[r2SCAN] MgAg2Sn in P4/mmm, tetragonal: lattice constant a = 4.298 Å, lattice constant c = 4.206 Å, density = 7.668 g/cm³, mean distance to the nearest neighbour = 3.007 Å
[r2SCAN] NaIrTe2 in P-3m1, trigonal: lattice constant a = 4.084 Å, lattice constant c = 6.965 Å, density = 7.765 g/cm³, mean distance to the nearest neighbour = 2.823 Å
[r2SCAN] Y2CS in R3m, rhombohedral: lattice constant a = 3.681 Å, lattice constant c = 19.60 Å, density = 4.807 g/cm³, mean distance to the nearest neighbour = 2.597 Å, shortest distance from S to its first shell of neighbours = 2.839 Å, longest distance from S to its first shell of neighbours = 2.878 Å
[r2SCAN] chalcopyrite CuInS2: lattice constant a = 5.521 Å, lattice constant c = 11.13 Å, density = 4.746 g/cm³, mean distance to the nearest neighbour = 2.356 Å, shortest distance from S to its first shell of neighbours = 2.311 Å, longest distance from S to its first shell of neighbours = 2.491 Å [measured: a = 5.517, c = 11.122 Å (tetragonal), density 4.75 g/cm³ (chalcopyrite)]
[r2SCAN] TiWPtAl3 in Amm2, orthorhombic: lattice constant a = 4.195 Å, lattice constant b = 3.639 Å, lattice constant c = 11.82 Å, density = 9.343 g/cm³, mean distance to the nearest neighbour = 2.630 Å, shortest distance from W to its first shell of neighbours = 2.619 Å
[HSE06] CsPbBr3 in R-3c, rhombohedral: lattice constant a = 8.456 Å, lattice constant c = 20.12 Å, density = 4.637 g/cm³, mean distance to the nearest neighbour = 3.146 Å [measured: CsPbBr3 (orthorhombic, Pnma): density 4.86 g/cm³]
[r2SCAN] NbRh in P2/m, monoclinic: lattice constant a = 4.867 Å, lattice constant b = 2.839 Å, lattice constant c = 7.023 Å, density = 10.37 g/cm³, mean distance to the nearest neighbour = 2.740 Å, β of the conventional cell = 104.2 °
[r²SCAN+rVV10] NbMo2Se2Te4 in P3m1, trigonal, biaxially strained by -4.5% in the (0001) plane: lattice constant a = 3.355 Å, lattice constant c = 21.61 Å, density = 7.514 g/cm³, mean distance to the nearest neighbour = 2.654 Å, shortest distance from Se to its first shell of neighbours = 2.575 Å, longest distance from Se to its first shell of neighbours = 2.578 Å
[PBEsol] MgWRh2 in P4/mmm, tetragonal: lattice constant a = 2.845 Å, lattice constant c = 7.222 Å, density = 11.76 g/cm³, mean distance to the nearest neighbour = 2.689 Å
[rev-vdW-DF2] Sb2Se2Te in R3m, -0.5% uniaxial strain along [0001]: lattice constant a = 4.155 Å, lattice constant c = 28.96 Å, density = 6.087 g/cm³, mean distance to the nearest neighbour = 2.932 Å, shortest distance from Sb to its first shell of neighbours = 2.846 Å, longest distance from Sb to its first shell of neighbours = 3.042 Å [measured: unstrained Sb2Se2Te (R3m): a = 4.112, c = 29.495 Å (diffraction)]
[r2SCAN] MgSe in P4_2/mnm, tetragonal: lattice constant a = 7.154 Å, lattice constant c = 4.264 Å, density = 3.143 g/cm³, mean distance to the nearest neighbour = 2.551 Å, shortest distance from Mg to its first shell of neighbours = 2.551 Å, longest distance from Mg to its first shell of neighbours = 2.589 Å [measured: MgSe (rock salt, Fm-3m): density 4.2 g/cm³]
[r²SCAN+D3(BJ)] ZrS2 in R-3m, rhombohedral, at a pressure of 1 GPa: lattice constant a = 3.659 Å, lattice constant c = 17.51 Å, density = 3.812 g/cm³, mean distance to the nearest neighbour = 2.557 Å, shortest distance from S to its first shell of neighbours = 2.557 Å, longest distance from S to its first shell of neighbours = 2.557 Å [measured: ZrS2 (P-3m1) at ambient pressure: density 3.82 g/cm³ (pycnometry)]
[r2SCAN] CsMg4PAs2 in P4/mmm, tetragonal: lattice constant a = 4.433 Å, lattice constant c = 10.73 Å, density = 3.236 g/cm³, mean distance to the nearest neighbour = 2.781 Å, shortest distance from P to its first shell of neighbours = 2.748 Å, longest distance from P to its first shell of neighbours = 2.748 Å
[r2SCAN] IrPt2Al2 in C2/m, monoclinic: lattice constant a = 7.113 Å, lattice constant b = 4.109 Å, lattice constant c = 5.170 Å, density = 13.99 g/cm³, mean distance to the nearest neighbour = 2.515 Å, mean distance from Ir to its 6 nearest neighbours = 2.544 Å
[r2SCAN] LaZn3Al in I4mm: lattice constant a = 4.344 Å, lattice constant c = 10.45 Å, density = 6.094 g/cm³, mean distance to the nearest neighbour = 2.690 Å
[HSE06+D3] gamma-GaSe in R3m, rhombohedral, uniaxial [1-100] strain of +2.4%: lattice constant a = 3.822 Å, lattice constant c = 24.34 Å, density = 4.883 g/cm³, mean distance to the nearest neighbour = 2.456 Å, shortest distance from Ga to its first shell of neighbours = 2.450 Å, longest distance from Ga to its first shell of neighbours = 2.480 Å [measured: unstrained GaSe (hexagonal, P63/mmc): density 5.03 g/cm³; unstrained GaSe (γ, R3m): a = 3.755, c = 23.92 Å]